DFT results

[r2SCANh] benitoite (BaTiSi3O9): G_iso = 63.4 GPa, Young's modulus (isotropic average) = 162 GPa, isotropic transverse contraction ratio = 0.281, stiffness matrix element C11 = 201 GPa, stiffness matrix element C12 = 70.5 GPa, stiffness matrix element C13 = 86.0 GPa
[MS2] cubic sodium bromate [P213, no. 198]: G_iso = 17.5 GPa, Young's modulus (isotropic average) = 44.0 GPa, isotropic transverse contraction ratio = 0.256, stiffness matrix element C11 = 56.4 GPa, stiffness matrix element C12 = 16.9 GPa, stiffness matrix element C13 = 16.9 GPa; vs measured: shear modulus = 16.69 GPa (cubic, single crystal, 300 K, Hill average of single-crystal constants, adiabatic, ultrasonic pulse), Poisson's ratio = 0.265 (cubic, single crystal, 298 K, Hill average of single-crystal constants, adiabatic, ultrasonic pulse), C11 = 54.78 GPa (single crystal), C12 = 17.64 GPa (single crystal, 298 K)
[vdW-DF2] scheelite-type barium tungstate [I41/a, no. 88]: G_iso = 25.5 GPa, Young's modulus (isotropic average) = 66.9 GPa, isotropic transverse contraction ratio = 0.310, stiffness matrix element C11 = 91.4 GPa, stiffness matrix element C12 = 50.6 GPa, stiffness matrix element C13 = 41.0 GPa
[SCAN] γ-germanium nitride [Fd-3m, no. 227]: G_iso = 182 GPa, Young's modulus (isotropic average) = 435 GPa, isotropic transverse contraction ratio = 0.199, stiffness matrix element C11 = 399 GPa, stiffness matrix element C12 = 162 GPa, stiffness matrix element C13 = 162 GPa; vs measured: shear modulus = 141 GPa (γ, spinel, nanoindentation)
[BLYP] cubic magnesium silicide [Fm-3m, no. 225]: G_iso = 43.8 GPa, Young's modulus (isotropic average) = 102 GPa, isotropic transverse contraction ratio = 0.160, stiffness matrix element C11 = 111 GPa, stiffness matrix element C12 = 19.1 GPa, stiffness matrix element C13 = 19.1 GPa; vs measured: shear modulus = 47.6 GPa (single crystal, isotropic average of measured single-crystal elastic constants), Young's modulus = 110 GPa (resonant ultrasound), Poisson's ratio = 0.18, C11 = 121 GPa (single crystal, 298 K, adiabatic), C12 = 22 GPa
[DFT-LDA] orthorhombic aluminum tungstate: G_iso = 40.0 GPa, Young's modulus (isotropic average) = 93.7 GPa, isotropic transverse contraction ratio = 0.170, stiffness matrix element C11 = 81.8 GPa, stiffness matrix element C12 = 10.3 GPa, stiffness matrix element C13 = 3.3 GPa
[BLYP] cubic RbBH4 [F-43m]: G_iso = 6.27 GPa, Young's modulus (isotropic average) = 15.7 GPa, isotropic transverse contraction ratio = 0.252, stiffness matrix element C11 = 21.9 GPa, stiffness matrix element C12 = 4.8 GPa, stiffness matrix element C13 = 4.8 GPa
[RPBE] ceria (CeO2) [Fm-3m, no. 225]: G_iso = 62.4 GPa, Young's modulus (isotropic average) = 166 GPa, isotropic transverse contraction ratio = 0.328, stiffness matrix element C11 = 314 GPa, stiffness matrix element C12 = 83.5 GPa, stiffness matrix element C13 = 83.5 GPa; vs measured: shear modulus = 82.7 GPa (cubic fluorite, ceramic, ultrasonic shear sound speed and XRD density), Young's modulus = 249 GPa (fluorite, polycrystal, 298 K), Poisson's ratio = 0.3 (fluorite), C11 = 403 GPa (fluorite, single crystal, 298 K), C12 = 105 GPa (fluorite, single crystal, 298 K)
[rev-vdW-DF2] xenotime terbium phosphate: G_iso = 61.8 GPa, Young's modulus (isotropic average) = 163 GPa, isotropic transverse contraction ratio = 0.317, stiffness matrix element C11 = 279 GPa, stiffness matrix element C12 = 29.7 GPa, stiffness matrix element C13 = 96.8 GPa
[SCAN] Ca4Al6WO16 [I-43m]: G_iso = 38.0 GPa, Young's modulus (isotropic average) = 100 GPa, isotropic transverse contraction ratio = 0.319, stiffness matrix element C11 = 119 GPa, stiffness matrix element C12 = 79.4 GPa, stiffness matrix element C13 = 79.4 GPa
[BLYP] corundum-type vanadium sesquioxide: G_iso = 93.7 GPa, Young's modulus (isotropic average) = 242 GPa, isotropic transverse contraction ratio = 0.292, stiffness matrix element C11 = 291 GPa, stiffness matrix element C12 = 123 GPa, stiffness matrix element C13 = 151 GPa; vs measured: shear modulus = 80.18 GPa (α-Al2O3 type (trigonal), single crystal, 273 K, Hill average, ultrasonic pulse), Poisson's ratio = 0.294 (α-Al2O3 type (trigonal), single crystal, 298 K, Hill average, ultrasonic pulse), C11 = 216 GPa (trigonal, single crystal, 293 K, ultrasonic), C12 = 71.5 GPa (high-temperature metallic phase, 298 K), C13 = 150 GPa (high-temperature metallic phase, 273 K)
[r2SCAN+D4] barringerite (diiron phosphide): G_iso = 120 GPa, Young's modulus (isotropic average) = 308 GPa, isotropic transverse contraction ratio = 0.280, stiffness matrix element C11 = 398 GPa, stiffness matrix element C12 = 161 GPa, stiffness matrix element C13 = 159 GPa
[DFT-LDA] hexagonal vanadium diboride: G_iso = 268 GPa, Young's modulus (isotropic average) = 627 GPa, isotropic transverse contraction ratio = 0.169, stiffness matrix element C11 = 743 GPa, stiffness matrix element C12 = 134 GPa, stiffness matrix element C13 = 144 GPa; vs measured: Young's modulus = 510 GPa
[vdW-DF-cx] orthorhombic barium manganese fluoride [Cmc21, no. 36]: G_iso = 21.4 GPa, Young's modulus (isotropic average) = 56.7 GPa, isotropic transverse contraction ratio = 0.325, stiffness matrix element C11 = 133 GPa, stiffness matrix element C12 = 40.1 GPa, stiffness matrix element C13 = 56.6 GPa
[HSEsol] monoclinic Cu1 Mn1 O2 [C2/m, no. 12]: G_iso = 47.3 GPa, Young's modulus (isotropic average) = 127 GPa, isotropic transverse contraction ratio = 0.344, stiffness matrix element C11 = 138 GPa, stiffness matrix element C12 = 60.7 GPa, stiffness matrix element C13 = 90.3 GPa
[SCAN] B1 calcium selenide: G_iso = 36.4 GPa, Young's modulus (isotropic average) = 88.7 GPa, isotropic transverse contraction ratio = 0.220, stiffness matrix element C11 = 118 GPa, stiffness matrix element C12 = 20.1 GPa, stiffness matrix element C13 = 20.1 GPa
[vdW-DF-cx] RbCaF3 [Pm-3m]: G_iso = 28.4 GPa, Young's modulus (isotropic average) = 71.5 GPa, isotropic transverse contraction ratio = 0.259, stiffness matrix element C11 = 110 GPa, stiffness matrix element C12 = 19.2 GPa, stiffness matrix element C13 = 19.2 GPa; vs measured: shear modulus = 27.28 GPa (perovskite, 298 K, Hill average of measured single-crystal constants, ultrasonic pulse), Poisson's ratio = 0.27 (cubic perovskite, 298 K, Hill average of measured single-crystal elastic constants, ultrasonic pulse)
[AM05] Pd [Fm-3m]: G_iso = 53.4 GPa, Young's modulus (isotropic average) = 147 GPa, isotropic transverse contraction ratio = 0.379, stiffness matrix element C11 = 246 GPa, stiffness matrix element C12 = 182 GPa, stiffness matrix element C13 = 182 GPa; vs measured: shear modulus = 44.1 GPa (polycrystal, 293 K), Young's modulus = 121 GPa (fcc, 293 K, dynamic), Poisson's ratio = 0.39 (fcc), C11 = 227 GPa (fcc, 300 K), C12 = 176 GPa (cubic, single crystal, 298 K, adiabatic)
[r2SCANh] chalcopyrite cadmium silicon phosphide: G_iso = 43.7 GPa, Young's modulus (isotropic average) = 112 GPa, isotropic transverse contraction ratio = 0.281, stiffness matrix element C11 = 131 GPa, stiffness matrix element C12 = 60.2 GPa, stiffness matrix element C13 = 68.6 GPa
[rev-vdW-DF2] InVO4 [Cmcm]: G_iso = 41.4 GPa, Young's modulus (isotropic average) = 106 GPa, isotropic transverse contraction ratio = 0.278, stiffness matrix element C11 = 198 GPa, stiffness matrix element C12 = 62.6 GPa, stiffness matrix element C13 = 70.8 GPa
[rVV10] sphene (calcium titanium silicate) [C2/c, no. 15]: G_iso = 68.8 GPa, Young's modulus (isotropic average) = 175 GPa, isotropic transverse contraction ratio = 0.271, stiffness matrix element C11 = 194 GPa, stiffness matrix element C12 = 75.5 GPa, stiffness matrix element C13 = 62.6 GPa
[DFT (PBEsol)] dhcp lanthanum [P63/mmc, no. 194]: G_iso = 18.3 GPa, Young's modulus (isotropic average) = 45.0 GPa, isotropic transverse contraction ratio = 0.225, stiffness matrix element C11 = 54.6 GPa, stiffness matrix element C12 = 18.8 GPa, stiffness matrix element C13 = 9.6 GPa; vs measured: shear modulus = 14.3 GPa (α, 298 K), Young's modulus = 36.6 GPa (α, dhcp), Poisson's ratio = 0.288 (A3 (hexagonal))
[revTPSS] MgAl2O4 spinel [Fd-3m]: G_iso = 98.6 GPa, Young's modulus (isotropic average) = 252 GPa, isotropic transverse contraction ratio = 0.279, stiffness matrix element C11 = 265 GPa, stiffness matrix element C12 = 152 GPa, stiffness matrix element C13 = 152 GPa; vs measured: shear modulus = 109 GPa (spinel), Young's modulus = 271 GPa (spinel, ceramic), Poisson's ratio = 0.26 (spinel, polycrystal, 293 K), C11 = 292.5 GPa (spinel, single crystal, 298 K, adiabatic, natural crystal before heat treatment, resonance), C12 = 154 GPa (spinel, single crystal, 298 K, adiabatic)
[PBE0] cubic calcium hexaboride [Pm-3m, no. 221]: G_iso = 91.6 GPa, Young's modulus (isotropic average) = 230 GPa, isotropic transverse contraction ratio = 0.255, stiffness matrix element C11 = 460 GPa, stiffness matrix element C12 = 4.7 GPa, stiffness matrix element C13 = 4.7 GPa; vs measured: Young's modulus = 451 GPa (CaB6 type)